{"formula": "Ta2V3MoC6", "sg": "#156", "case": "on the lattice of Ta2Nb3MoC6", "xc": "PBEsol", "mean nearest-neighbour distance [Å]": 2.194, "average of the 6 shortest interatomic distances from the V site [Å]": 2.186}
{"formula": "Sr2CuBiO6", "sg": "#225", "xc": "PBEsol", "average DOS within approximately ±0.2 eV of the Fermi level [states/eV per atom]": 0.261}
{"formula": "Sr2SnS4", "sg": "#40", "case": "-1% uniaxial strain along [100]", "xc": "r2SCAN", "remark": "doubtful", "hole eff. mass (directional harmonic avg.) [m0]": 1.725}
{"formula": "NbO2", "case": "sheet", "xc": "revPBE", "average DOS within approximately ±0.2 eV of the Fermi level [states/eV per atom]": 0.785}
{"formula": "Ba2TiSnO6", "sg": "#123", "case": "+2% uniaxial strain along [001]", "xc": "r2SCAN", "remark": "doubtful", "hole eff. mass (directional harmonic avg.) [m0]": 1.170}
{"formula": "KLaTi2O6", "sg": "#123", "case": "-2% biaxial strain in the (001) plane", "xc": "LDA", "atomic volume [Å³ per atom]": 11.2}
{"formula": "LiPbLaHf3O9", "sg": "#156", "xc": "PBE", "electron band mass [m0]": 2.17}
{"formula": "Mg5ZnS6", "sg": "#12", "case": "+2% uniaxial strain along [100], other dimensions held", "xc": "r2SCAN", "hole eff. mass (directional harmonic avg.) [m0]": 0.725, "strain-induced change in total energy [meV atom⁻¹]": 3.530, "uniaxial stress (tension positive) [GPa]": 3.179}
{"formula": "KBaTiNbO6", "sg": "#216", "xc": "r2SCAN", "remark": "doubtful", "hole eff. mass (directional harmonic avg.) [m0]": 1.364}
{"formula": "SnO2", "sg": "#180", "experiment": "SnO2 (P42/mnm): volume 11.91 Å³/atom (diffraction)", "xc": "PBEsol", "atomic volume [Å³ per atom]": 22.7}
{"formula": "Re2SSe3", "sg": "#8", "xc": "LDA", "average DOS within approximately ±0.2 eV of the Fermi level [states/eV per atom]": 0.403}
{"formula": "tetragonal BaTiO3", "sg": "P4mm", "experiment": "a = 3.999, c = 4.022 Å (diffraction)", "xc": "PBEsol", "remark": "doubtful", "lattice parameter c [Å]": 4.069}
{"formula": "Ge15Si", "sg": "#156", "case": "+2.4% biaxial strain in the (0001) plane", "xc": "Tersoff (force field)", "strain-induced change in total energy [meV atom⁻¹]": 14.09, "mean biaxial stress (tension positive) [GPa]": 4.053}
{"formula": "Ti3MoN2", "sg": "#44", "case": "+0.75% uniaxial strain along [010]", "xc": "PET-OMAD-S (machine-learned potential)", "atomic volume [Å³ per atom]": 12.1}
{"formula": "WMo", "sg": "#65", "case": "-3% biaxial strain in the (001) plane", "xc": "PBE", "computed band-gap energy [eV]": 0.00}
{"formula": "BaMg2Bi2", "sg": "P-3m1", "case": "+3% biaxial strain in the (0001) plane, other dimensions held", "xc": "PBE+D3(BJ)", "strain-induced change in total energy [meV atom⁻¹]": 14.88, "mean biaxial stress (tension positive) [GPa]": 2.263}
{"formula": "Ge7Si", "sg": "#25", "case": "+3% biaxial strain in the (100) plane, other dimensions held", "xc": "PBEsol", "remark": "without LO-TO splitting", "highest Γ-point phonon frequency [cm⁻¹]": 360}
{"formula": "ideal β-cristobalite GeO2", "sg": "#227", "experiment": "GeO2 (P42/mnm): volume 9.20 Å³/atom (diffraction)", "xc": "LDA", "atomic volume [Å³ per atom]": 20.5}
{"formula": "GaAlSb2", "sg": "#156", "xc": "PBEsol", "formation energy from the elements [eV atom⁻¹]": -0.10}
{"formula": "Bi3SbS3Te3", "sg": "#160", "case": "+2% uniaxial strain along [1-100]", "xc": "r2SCAN", "computed Eg (direct) [eV]": 0.534}
{"formula": "GeSi2O6", "sg": "#5", "case": "+2% biaxial strain in the (001) plane", "xc": "PBE", "electron band mass [m0]": 0.57}
{"formula": "B2 FeAl", "case": "+2% biaxial strain in the (110) plane, other dimensions held", "xc": "PBEsol", "remark": "doubtful", "mean biaxial stress (tension positive) [GPa]": 8.338}
{"formula": "AuAg2Cu2In7", "sg": "#3", "case": "-2% biaxial strain in the (001) plane", "xc": "LDA", "average DOS within approximately ±0.4 eV of the Fermi level [states/eV per atom]": 0.351}
{"formula": "Zn5S4Te", "sg": "#119", "case": "+0.5% biaxial strain in the (001) plane", "xc": "PBEsol", "computed Eg (direct) [eV]": 1.165}
{"formula": "CaMgF4", "sg": "#65", "case": "+1.2% uniaxial strain along [100]", "xc": "GW (G0W0 from PBE)", "computed band-gap energy [eV]": 10.51}
{"formula": "Cu3TaAs2I2", "sg": "#9", "xc": "PET-OMat-S (machine-learned potential)", "formation energy from the elements [eV atom⁻¹]": -0.08}
{"formula": "Y3Sc4N7", "sg": "#166", "case": "R-3m order with 29% unlike pairs", "xc": "optB88-vdW", "remark": "doubtful: it includes the strain energy of another functional's geometry", "energy difference ΔE with respect to the R3m ordered configuration [meV atom⁻¹]": -0.168}
{"formula": "AlB2-type ZrB2", "sg": "P6/mmm", "experiment": "volume 10.18 Å³/atom (diffraction)", "xc": "r2SCAN", "atomic volume [Å³ per atom]": 10.3}
{"formula": "PdCoSi2", "sg": "P21/m", "xc": "optB88-vdW", "remark": "doubtful: the k-mesh, or the interpolation on it, may be too coarse", "average DOS within approximately ±0.2 eV of the Fermi level [states/eV per atom]": 0.318}
{"formula": "SrVF7", "sg": "#11", "xc": "PBE+U", "magnetic moment per atom [μB per atom]": 0.00}
{"formula": "B-Nb2O5", "sg": "#15", "case": "+1% uniaxial strain along [010]", "experiment": "Nb2O5 (α): electron mass 4 m_e (oxygen-deficient, n-type, Seebeck effect)", "xc": "PBEsol", "electron band mass [m0]": 1.16}
{"formula": "InAlP2", "sg": "#115", "case": "+1% biaxial strain in the (001) plane", "xc": "GFN1-xTB (tight binding)", "atomic volume [Å³ per atom]": 23.9}